Calculated properties

Cl6MgMn2 (space group C2/m), neutral magnesium-site vacancy (V_Mg), 36-atom cell by BEEF-vdW (remark: not the ground state) => calculated widest gap near the Fermi level 0.976 eV, calculated gap between filled and empty levels 0.154 eV
marcasite-type NiSe2 (space group Pnnm) by LDA (remark: doubtful: it includes the strain energy of another functional's geometry) => energy of formation -0.24 eV/atom; vs experiment: NiSe2 (Pa-3): formation enthalpy = -0.3762 eV/atom (298 K, quoted from Gmelin's Handbook of Inorganic Chemistry)
AlAu2Ba6 (space group Fmmm), (100) slab, 5.7 Å film by HISS => work function 2.40 eV
SeTeZr, selenium-site bismuth (Bi_Se) in a sheet, 1 in 12 by rev-vdW-DF2 => calculated gap between filled and empty levels 0.000 eV
Cu2Yb (space group P6_3/mmc), neutral ytterbium-site vacancy (V_Yb), 36-atom cell, Yb-rich by r²SCAN => defect formation energy 1.18 eV
C4Hf2SiTi (space group P3m1), titanium-site niobium (Nb_Ti), 1 in 4 by r²SCAN (remark: doubtful) => net spin moment of the cell 0.249 μB, largest spin moment on one atom 0.009 μB
Al2BaO8Ti2 (space group P-3), (10-11) slab, 8.2 Å film by GGA-PBEsol => ionization energy 6.62 eV
MgPd14V (space group P4/mmm), neutral palladium-site vacancy (v_Pd) (site 5 of 5), 32-atom cell by r²SCAN => density of states within about 0.4 eV of the Fermi level 1.089 states/eV per atom, spin polarisation near the Fermi level 22.61 %, net spin moment of the cell 1.252 μB, largest spin moment on one atom 1.755 μB
Cu2NiSn4 (space group C2/m) by BLYP => density of states within about 0.4 eV of the Fermi level 0.397 states/eV per atom
Au4Ge2HgS8Zn (space group Pm) by GGA-PBEsol (remark: doubtful) => hole mass (harmonic mean over directions) 0.681 m_e
trigonal elemental selenium (space group P3_121), substitutional silver (Ag_Se), 3.7% Ag by r2SCAN+D3(BJ) => lattice constant a 4.232 Å, lattice constant c 5.022 Å, mean distance from the doped site to its 2 nearest neighbours 2.611 Å, change in volume per atom -3.558 %
AgZnGaTe3 (space group Cm), Pb substituting for Ga, 25% Pb by HSE06 => calculated widest gap near the Fermi level 0.428 eV, calculated gap between filled and empty levels 0.000 eV
Ga8Te3S5 (space group P1), P substituting for S (site 4 of 5), 1 in 10 by vdW-DF (remark: doubtful) => net spin moment of the cell 0.238 μB, largest spin moment on one atom 0.052 μB
AlIn5P5Sb (space group P3m1), neutral indium-on-phosphorus antisite defect (In_P) (site 2 of 5), 48-atom cell, from the pure elements by GGA-PBEsol => defect formation energy 2.53 eV
RuTi2W (space group P4/mmm) by HSE06 => density of states within about 0.4 eV of the Fermi level 0.636 states/eV per atom
BrK5O2Pd (space group P4/mmm), neutral potassium self-interstitial (K_i), 36-atom cell, from the pure elements by r2SCAN+rVV10 => defect formation energy 0.74 eV
Na2Ti6O13 (disodium hexatitanate) (space group C2/m), neutral oxygen-site vacancy (V_O) (site 2 of 7), 42-atom cell by r2SCAN+D3(BJ)-ATM => calculated widest gap near the Fermi level 2.940 eV, calculated gap between filled and empty levels 0.000 eV; vs experiment: undoped Na2Ti6O13 (C2/m): band gap = 3.5 eV (powder)
Ga2S2Te (space group I4_1md), tellurium-site bismuth (Bi_Te), 1 in 8 by BEEF-vdW => net spin moment of the cell 1 μB, largest spin moment on one atom 0.388 μB
Na2GeHfSe4 (space group P2/m), neutral Na vacancy (site 2 of 2), 32-atom cell by r²SCAN => mean outward shift of the defect site's first shell of neighbours 0.009 Å, largest shift of a host atom 0.074 Å
LiPSr (space group P6_3/mmc), neutral phosphorus-site vacancy (V_P), 24-atom cell, from the pure elements by MACE-MPA-0 (machine-learned potential) => defect formation energy 3.80 eV
Hf2MoS5Se5Ti2 (space group Cm) by rVV10 => net moment 0.11 μB/atom
AuBaMg2Zn (space group I4mm), (100) slab, 6.7 Å film by MS1 (remark: doubtful: it includes the strain energy of another functional's geometry) => surface energy 0.71 J/m2
Mo2S8TiW (space group Pmm2), neutral molybdenum self-interstitial (Mo_i), 24-atom cell by r2SCAN+D3(BJ) (remark: doubtful: the cells may differ in a second way, such as a distortion that only some of them made, so their differences needn't come from the stated change) => largest shift of a host atom 0.980 Å
GaBSb2 (space group R3m), neutral Sb vacancy (next to 1 B and 3 Ga), 28-atom cell, from the pure elements by TPSS (remark: doubtful: it includes the strain energy of another functional's geometry) => defect formation energy 0.54 eV
Ni12PtSb3 (space group P4/mmm), nickel-site cobalt (Co_Ni) (site 5 of 5), 4.17% Co by r²SCAN (remark: doubtful: the cells may be in different spin or electronic states, so their differences needn't come from the stated change) => lattice constant a 3.676 Å, lattice constant c 14.69 Å, mean distance from the doped site to its 12 nearest neighbours 2.605 Å, change in volume per atom 0.479 %
MoPd3Pt3, film, in (0001) orientation,, about 9 Å thick (on the ordered crystal's own axes), with Ni for the outermost Pd by r²SCAN => density of states within about 0.2 eV of the Fermi level 1.054 states/eV per atom
BeHgS2 (space group Pmn2_1) by HSE06 => volume 19.2 Å³/atom
AuS4V2 (space group Imm2), neutral gold-on-sulfur antisite defect (Au_S) (3-fold site), 35-atom cell, from the pure elements by GGA-PBEsol => defect formation energy 2.21 eV
HfZrCTe (space group P63mc), neutral H interstitial, 32-atom cell by r²SCAN => largest shift of a host atom 0.238 Å
HfIn2, film, in (001) orientation,, about 13 Å thick, with Ga for the outermost In by r²SCAN => work function 3.90 eV
GaInSSe (space group Pmn2_1), (100) slab, 5.8 Å film by r²SCAN => electron affinity 4.09 eV
La2Sn2O7 (space group Fd-3m), Ta substituting for La, 1 in 8 by vdW-DF-C09 (remark: doubtful: the moment doesn't fit the electron count, so bands are partly filled on this k-mesh) => net spin moment of the cell 1.669 μB, largest spin moment on one atom 0.674 μB